## MgNi2Zn3 (space group P6/mmm)
rev-vdW-DF2 results
density of states within about 0.2 eV of the Fermi level: 0.431 states/eV per atom

## BeCdSn₂Bi₄ (space group I4̄)
DFT-LDA results
density of states within about 0.2 eV of the Fermi level: 0.120 states/eV per atom

## Sr₂RhGa (space group R3m)
GAM results
density of states within about 0.2 eV of the Fermi level: 0.715 states/eV per atom

## SnTiGe₂Te₂ (space group P4mm), +1.2% uniaxial strain parallel to [001]
hybrid DFT (HSE06) results
density of states within about 0.2 eV of the Fermi level: 0.322 states/eV per atom
energy relative to the unstrained cell: 0.734 meV/atom
uniaxial stress, positive in tension: 0.850 GPa

## LiRhIn2 (space group Fm-3m)
DFT (PBEsol) results
density of states within about 0.2 eV of the Fermi level: 0.367 states/eV per atom
mean Fermi velocity: 9.065 10⁵ m/s
shear modulus (Hill average): 42.32 GPa
Young's modulus (Hill average): 111.9 GPa
elastic constant C11: 129.7 GPa
elastic constant C12: 92.23 GPa

## WNi₃Zn₂ (space group P4/mmm)
AM05 results
density of states within about 0.2 eV of the Fermi level: 0.538 states/eV per atom

## SrCuPF (space group P4/nmm), on the lattice of SrCuAsF
MS-PBEl results
density of states within about 0.2 eV of the Fermi level: 0.347 states/eV per atom

## Cu₂Sn (space group P4/nmm)
hybrid DFT (HSE06) results
density of states within about 0.2 eV of the Fermi level: 0.255 states/eV per atom

## MgTaPt₂ (space group P4/mmm)
hybrid DFT (HSE06) results
density of states within about 0.2 eV of the Fermi level: 0.275 states/eV per atom
mean Fermi velocity: 7.769 10⁵ m/s
shear modulus (Hill average): 100.1 GPa
Young's modulus (Hill average): 252.4 GPa
Poisson's ratio (Hill average): 0.261
longitudinal speed of sound in a polycrystal: 4.447 km/s

## Ti₃NbRu₄ (space group P4/mmm)
DFT (r2SCAN) results
density of states within about 0.2 eV of the Fermi level: 0.432 states/eV per atom

## BaY (space group Cmmm)
DFT (PBEsol) results
density of states within about 0.2 eV of the Fermi level: 1.825 states/eV per atom
mean Fermi velocity: 2.132 10⁵ m/s
Drude plasma energy (mean over directions): 2.935 eV
resistivity times mean free path, ρλ (mean over directions): 16.06 10⁻¹⁶ Ω m²

## Fe2CoSn (space group F-43m)
DFT (PBEsol) results
density of states within about 0.2 eV of the Fermi level: 0.650 states/eV per atom
mean Fermi velocity: 3.390 10⁵ m/s
spin polarisation near the Fermi level: -15.99 %
shear modulus (Hill average): 68.92 GPa
Young's modulus (Hill average): 184.0 GPa
elastic constant C11: 230.6 GPa

## Rb₂In₂PbSn (space group P4mm), shear strain of +3.6% between the [001] and [110] directions
HISS results
remark: doubtful
density of states within about 0.2 eV of the Fermi level: 0.161 states/eV per atom

## TiNbGe4 (space group F222)
hybrid DFT (HSE06) results
density of states within about 0.2 eV of the Fermi level: 0.268 states/eV per atom
shear modulus (Hill average): 106.3 GPa
Young's modulus (Hill average): 255.6 GPa
Poisson's ratio (Hill average): 0.202
longitudinal speed of sound in a polycrystal: 6.145 km/s
transverse speed of sound in a polycrystal: 3.754 km/s

## cubic LaFeO3 (space group Pm-3m)
v2-sregTM results
density of states within about 0.2 eV of the Fermi level: 0.454 states/eV per atom
spin polarisation near the Fermi level: -53.51 %
largest spin moment on one atom: 2.984 μB
measured: LaFeO3 (Pnma): ordered moment 4 μB (for Fe, 290 K, neutron powder diffraction)

## Ti₂VSi₃ (space group Amm2), external pressure of 4 GPa
mBEEF results
density of states within about 0.2 eV of the Fermi level: 0.519 states/eV per atom

## NbAu (space group P4/nmm)
MS2 results
density of states within about 0.2 eV of the Fermi level: 0.819 states/eV per atom
mean Fermi velocity: 4.981 10⁵ m/s

## Y₂Ru₃Cu (space group R3̄m)
hybrid DFT (HSE06) results
density of states within about 0.2 eV of the Fermi level: 0.579 states/eV per atom

## B1 ZrN, -0.8% biaxial strain parallel to (110)
hybrid DFT (HSE06) results
density of states within about 0.2 eV of the Fermi level: 0.283 states/eV per atom
mean Fermi velocity: 11.72 10⁵ m/s

## TiCuB (space group Cmcm)
DFT (PBEsol) results
density of states within about 0.2 eV of the Fermi level: 0.348 states/eV per atom
shear modulus (Hill average): 140.5 GPa
Young's modulus (Hill average): 340.7 GPa
Poisson's ratio (Hill average): 0.212
longitudinal speed of sound in a polycrystal: 7.770 km/s
transverse speed of sound in a polycrystal: 4.696 km/s

## CaRhNi (space group Imma)
HISS results
density of states within about 0.2 eV of the Fermi level: 0.457 states/eV per atom

## HfTiNbZn (space group P4mm)
mBEEF results
density of states within about 0.2 eV of the Fermi level: 1.110 states/eV per atom
mean Fermi velocity: 3.301 10⁵ m/s

## Ni₂AuGa (space group Fm3̄m)
BEEF-vdW results
density of states within about 0.2 eV of the Fermi level: 0.610 states/eV per atom
mean Fermi velocity: 5.237 10⁵ m/s

## Sc2Co3Ga (space group R-3m), +1% uniaxial strain along [1-100]
TASK results
density of states within about 0.2 eV of the Fermi level: 1.097 states/eV per atom